Q: What does DFT-HSE06 give for tetragonal ordered Mg<sub>0.5</sub>Hg<sub>0.25</sub>Zn<sub>0.25</sub>Se [#121]?
A: The theoretical smallest direct band-gap energy E<sub>g</sub>,dir is 2.09 eV.

Q: What does DFT-HSE06 give for monoclinic AgCsTe<sub>2</sub> [#12]?
A: The theoretical smallest direct band-gap energy E<sub>g</sub>,dir is 1.03 eV and the theoretical E<sub>g</sub> (with SOC) is 0.72 eV.

Task: estimate the DFT-HSE06 result for orthorhombic GaLaSr<sub>2</sub>O<sub>5</sub> [#69].
Answer: theoretical smallest direct band-gap energy E<sub>g</sub>,dir 5.06 eV, theoretical E<sub>g</sub> (with SOC) 5.04 eV, theoretical density 5.84 g/cm^3 and signed distance to the hull of all other phases (positive above) 25 meV atom⁻¹

Q: What does DFT-HSE06 give for orthorhombic SnCu<sub>2</sub>SeS<sub>2</sub> [#36]?
A: The theoretical smallest direct band-gap energy E<sub>g</sub>,dir is 0.81 eV, the theoretical E<sub>g</sub> (with SOC) is 0.81 eV, the theoretical density is 5.02 g/cm^3 and the signed distance to the hull of all other phases (positive above) is 7 meV atom⁻¹.

Q: What does DFT-HSE06 give for orthorhombic Al<sub>2</sub>SeO<sub>6</sub> [#58]?
A: The theoretical smallest direct band-gap energy E<sub>g</sub>,dir is 5.08 eV, the theoretical density is 4.51 g/cm^3 and the signed distance to the hull of all other phases (positive above) is 53 meV atom⁻¹.

Q: What does DFT-HSE06 give for orthorhombic lithium metatantalate [#62]?
A: The theoretical smallest direct band-gap energy E<sub>g</sub>,dir is 4.27 eV.
In experiments on LiTaO3 (R3c), the smallest direct gap is 4.9 eV (298 K).

Task: estimate the DFT-HSE06 result for trigonal Sc<sub>2</sub>YN<sub>3</sub> [#164].
Answer: theoretical smallest direct band-gap energy E<sub>g</sub>,dir 1.77 eV

Task: estimate the DFT-HSE06 result for Hf(CN2)2 [Pbcn].
Answer: theoretical smallest direct band-gap energy E<sub>g</sub>,dir 3.79 eV, theoretical E<sub>g</sub> (with SOC) 3.79 eV, theoretical density 3.72 g/cm^3 and signed distance to the hull of all other phases (positive above) 42 meV atom⁻¹

Task: estimate the DFT-HSE06 result for hexagonal Ta<sub>7</sub>LuO<sub>19</sub> [#188].
Answer: theoretical smallest direct band-gap energy E<sub>g</sub>,dir 4.89 eV, theoretical E<sub>g</sub> (with SOC) 4.67 eV, theoretical density 8.78 g/cm^3 and signed distance to the hull of all other phases (positive above) 4 meV atom⁻¹

Q: What does DFT-HSE06 give for Zr3TeCl7 [P3m1]?
A: The theoretical smallest direct band-gap energy E<sub>g</sub>,dir is 1.83 eV and the theoretical E<sub>g</sub> (with SOC) is 1.11 eV.

Q: What does DFT-HSE06 give for orthorhombic Ta<sub>2</sub>ThO<sub>7</sub> [#63]?
A: The theoretical smallest direct band-gap energy E<sub>g</sub>,dir is 4.60 eV and the theoretical E<sub>g</sub> (with SOC) is 4.37 eV.

Q: What does DFT-HSE06 give for monoclinic Ru<sub>2</sub>Gd<sub>5</sub>O<sub>12</sub> [#12]?
A: The theoretical smallest direct band-gap energy E<sub>g</sub>,dir is 2.11 eV.

Q: What does DFT-HSE06 give for orthorhombic ScLuO<sub>2</sub>I<sub>2</sub> [#25]?
A: The theoretical smallest direct band-gap energy E<sub>g</sub>,dir is 3.86 eV.

Task: estimate the DFT-HSE06 result for Gd2Ru2O7 [Fd-3m].
Answer: theoretical smallest direct band-gap energy E<sub>g</sub>,dir 1.77 eV

Task: estimate the DFT-HSE06 result for GaOF [Cmmm].
Answer: theoretical smallest direct band-gap energy E<sub>g</sub>,dir 4.59 eV, theoretical density 5.47 g/cm^3 and signed distance to the hull of all other phases (positive above) 63 meV atom⁻¹

Task: estimate the DFT-HSE06 result for trigonal Li<sub>2</sub>BaMgP<sub>2</sub>O<sub>8</sub> [#147].
Answer: theoretical smallest direct band-gap energy E<sub>g</sub>,dir 7.97 eV and theoretical E<sub>g</sub> (with SOC) 7.88 eV

Task: estimate the DFT-HSE06 result for ZnFeRhO4 [Imma].
Answer: theoretical smallest direct band-gap energy E<sub>g</sub>,dir 2.31 eV, theoretical density 6.33 g/cm^3 and signed distance to the hull of all other phases (positive above) -3 meV atom⁻¹

Task: estimate the DFT-HSE06 result for orthorhombic VMn<sub>2</sub>O<sub>5</sub> [#62].
Answer: theoretical smallest direct band-gap energy E<sub>g</sub>,dir 2.26 eV

Task: estimate the HSE06+D3 result for monoclinic NbCsSBr<sub>4</sub> [#5].
Answer: theoretical smallest direct band-gap energy E<sub>g</sub>,dir 2.82 eV, theoretical E<sub>g</sub> (with SOC) 2.64 eV, theoretical density 4.37 g/cm^3 and signed distance to the hull of all other phases (positive above) 62 meV atom⁻¹

Task: estimate the DFT-HSE06 result for monoclinic PSe<sub>2</sub> [#5].
Answer: theoretical smallest direct band-gap energy E<sub>g</sub>,dir 1.97 eV

Task: estimate the DFT-HSE06 result for hexagonal Mn<sub>3</sub>Zn<sub>2</sub>O<sub>8</sub> [#186].
Answer: theoretical smallest direct band-gap energy E<sub>g</sub>,dir 3.21 eV, theoretical density 5.32 g/cm^3 and signed distance to the hull of all other phases (positive above) 16 meV atom⁻¹
As measured, Mn3Zn2O8 (ordered spinel) has a density of 5.06 g/cm³ (X-ray density).

Q: What does HSEsol give for Pb3SnTe4 [Pm-3m]?
A: The theoretical smallest direct band-gap energy E<sub>g</sub>,dir is 0.24 eV, the theoretical density is 7.91 g/cm^3 and the signed distance to the hull of all other phases (positive above) is 6 meV atom⁻¹.

Task: estimate the DFT-HSE06 result for monoclinic AuAgO<sub>2</sub> [#14].
Answer: theoretical smallest direct band-gap energy E<sub>g</sub>,dir 2.21 eV, theoretical E<sub>g</sub> (with SOC) 1.91 eV, theoretical density 9.47 g/cm^3 and signed distance to the hull of all other phases (positive above) -16 meV atom⁻¹

Q: What does DFT-HSE06 give for Sm2Te3 [Pnma] (remark: 4f levels left out)?
A: The theoretical smallest direct band-gap energy E<sub>g</sub>,dir is 0.45 eV.
When it is measured, the band gap is 0.7 eV.

Q: What does DFT-HSE06 give for trigonal HgAs<sub>2</sub>O<sub>6</sub> [#162]?
A: The theoretical smallest direct band-gap energy E<sub>g</sub>,dir is 3.41 eV and the theoretical E<sub>g</sub> (with SOC) is 2.51 eV.

Q: What does DFT-HSE06 give for BaMgPF [P4/nmm]?
A: The theoretical smallest direct band-gap energy E<sub>g</sub>,dir is 2.46 eV.

Q: What does DFT-HSE06 give for CuCrP2Se6 [C2/c]?
A: The theoretical smallest direct band-gap energy E<sub>g</sub>,dir is 1.64 eV.

Task: estimate the DFT-HSE06 result for tetragonal TaRaO<sub>2</sub>N [#123].
Answer: theoretical smallest direct band-gap energy E<sub>g</sub>,dir 1.49 eV and theoretical E<sub>g</sub> (with SOC) 0.95 eV

Task: estimate the DFT-HSE06 result for tetragonal SnHgTl<sub>2</sub>Te<sub>4</sub> [#121].
Answer: theoretical smallest direct band-gap energy E<sub>g</sub>,dir 1.05 eV, theoretical density 7.58 g/cm^3 and signed distance to the hull of all other phases (positive above) -8 meV atom⁻¹

Task: estimate the DFT-HSE06 result for tetragonal ordered CuIn<sub>0.5</sub>Al<sub>0.5</sub>S<sub>2</sub> [#82].
Answer: theoretical smallest direct band-gap energy E<sub>g</sub>,dir 2.08 eV and theoretical E<sub>g</sub> (with SOC) 2.06 eV

Task: estimate the DFT-HSE06 result for orthorhombic TaZn<sub>2</sub>N<sub>3</sub> [#26].
Answer: theoretical smallest direct band-gap energy E<sub>g</sub>,dir 2.16 eV and theoretical E<sub>g</sub> (with SOC) 1.90 eV
In experiments on TaZn2N3 (alloy, P63mc), the band gap is 2.4 eV (film, UV-Vis absorption).

Q: What does DFT-HSE06 give for trigonal Nb<sub>2</sub>Ba<sub>4</sub>O<sub>9</sub> [#150]?
A: The theoretical smallest direct band-gap energy E<sub>g</sub>,dir is 5.25 eV.